Simulation summary

We ran GGA-PBE on tetragonal PtS ((001)-plane biaxial strain: -3%) and found that its strain-induced change in total energy is 16.98 meV atom⁻¹ and its mean in-plane stress σ∥ (positive = tensile) is -4.728 GPa. When LiF [Fm-3m] (+0.5% biaxial strain in the (111) plane) is calculated with GGA-PBEsol (remark: doubtful), the electron effective mass m* is 1.09 mₑ. We ran r²SCAN on CsCl-type RuAl and found that its volume is 13.3 Å3/atom. In the lab, RuAl (Pm-3m) shows a volume of 13.39 Å³/atom (diffraction). We ran GGA-PBEsol on B1 MgSe and found that its direction-averaged hole mass mh (harmonic mean) is 0.344 mₑ, its shear modulus (VRH average) is 44.37 GPa, its E_Hill is 108.5 GPa, its C11 is 127.3 GPa and its C12 is 33.97 GPa. When In₂AlN₂As [I4̄m2] is calculated with GGA-PBEsol, the mass per unit volume is 5.932 g/cm³, the average nearest-neighbor distance ⟨dNN⟩ is 2.149 Å, the cell length a is 3.659 Å, the lattice parameter c is 15.03 Å and the ⟨d⟩ from the N site to its 4 NNs is 2.091 Å. We ran r²SCAN+SOC on TiTa2NbGe4 [I-4m2] and found that its theoretical bandgap energy is 0.00 eV. We ran PET-OMAD-S (machine-learned potential) on delafossite CuAlO₂ [R3̄m] ((0001)-plane biaxial strain: -0.5%) (remark: without LO-TO splitting) and found that its top zone-centre optical mode is 749 1/cm. In the lab, unstrained CuAlO2 (delafossite, R-3m) shows a highest zone-centre phonon of 767 cm⁻¹ (powder, Raman spectroscopy). We ran MACE-MPA-0 (machine-learned potential) on α-GeTe [R3m] ((0001)-plane biaxial strain: +1%) and found that its strain-induced change in total energy is 1.213 meV atom⁻¹ and its mean in-plane stress σ∥ (positive = tensile) is 0.681 GPa. When rock-salt MgTe is calculated with r²SCAN+D3(BJ), the theoretical bandgap energy is 0.97 eV. Measurements on MgTe (phase not stated) find a band gap of 3.49 eV. We ran GGA-PBEsol on D019 Ti₃Sn [P6₃/mmc] and found that its mass per unit volume is 6.275 g/cm³, its average nearest-neighbor distance ⟨dNN⟩ is 2.880 Å, its cell length a is 5.841 Å, its lattice parameter c is 4.699 Å and its ⟨d⟩ from the Ti site to its 12 NNs is 2.904 Å. In the lab, Ti3Sn (P63/mmc) shows a density of 6 g/cm³ and a = 5.916, c = 4.764 Å (hexagonal D0_19, literature value). We ran GFN1-xTB (tight binding) on ordered AlP₀.₅As₀.₅ [R3̄m] and found that its lowest q = 0 optical phonon frequency ν_opt (minus sign if imaginary) is 155.7 1/cm. We ran PET-OMat-S (machine-learned potential) on NiAl₃ [P6̄m2] and found that its ΔEf is -0.20 eV atom⁻¹. As measured, NiAl3 (orthorhombic, Pnma) has a formation enthalpy of -36 kcal/mol (298 K). When CsCl-type RuSi [Pm3̄m] is calculated with GGA-PBEsol, the mass per unit volume is 8.703 g/cm³, the average nearest-neighbor distance ⟨dNN⟩ is 2.520 Å, the cell length a is 2.910 Å and the mean interatomic distance between silicon and its 8 nearest neighbouring atoms is 2.520 Å. In experiments on it, the density is 8.5 g/cm³ (β, B2) and a = 2.9 Å (α, CsCl type). When LiBaSb [P6₃/mmc] is calculated with GW (G0W0@PBE), the theoretical Eg^dir is 1.340 eV. When Ag₂SiO₃ [Cmcm] is calculated with PET-OMAD-S (machine-learned potential), the volume is 14.2 Å3/atom. In experiments on Ag2SiO3 (P212121), the volume is 13.35 Å³/atom (diffraction). We ran GGA-PBE on Ta₂Co [I4/mcm] and found that its density of states within about 0.2 eV of the Fermi energy is 0.876 states/eV per atom.